CoPd [R-3m]; AM05; density of states within about 0.2 eV of the Fermi level 1.182 states/eV per atom; mean Fermi velocity 3.334 10⁵ m/s; spin polarisation near the Fermi level -75.32 %; largest spin moment on one atom 1.907 μB; vs experimental value: CoPd (alloy, Fm-3m): ordered moment 2 μB (for Co, neutron diffuse scattering)
WTiSe4 (tungsten titanium selenide), freestanding sheet; DFT (PBEsol); density of states within about 0.2 eV of the Fermi level 0.506 states/eV per atom
CsRbSn2Cl6 (cesium rubidium tin chloride) [P4/mmm]; DFT (PBEsol); volume 33.2 Å³/atom
SnGeS2 [Cc]; rev-vdW-DF2; energy of formation -0.49 eV/atom
PbGe3 (lead germanide) [P3m1]; SevenNet-l3i5 (machine-learned potential); lowest optical phonon at the zone centre (negative if imaginary) 40.37 cm⁻¹
Ge3Sn [P-4m2], +2% biaxial strain in the (100) plane, other dimensions held; MACE-MPA-0 (machine-learned potential); energy relative to the unstrained cell 7.871 meV/atom; mean in-plane stress, positive in tension 2.275 GPa
ZrVS4 (zirconium vanadium sulfide) [P-6m2], on the lattice of ZrMoS4; PBE+D3(BJ); computed band gap 0.00 eV
Al3P2As [P3m1]; PET-OMat-S (machine-learned potential); shear modulus (Hill average) 43.78 GPa; Young's modulus (Hill average) 110.4 GPa; elastic constant C11 143.4 GPa; elastic constant C12 48.22 GPa; elastic constant C13 38.68 GPa; elastic constant C33 153.3 GPa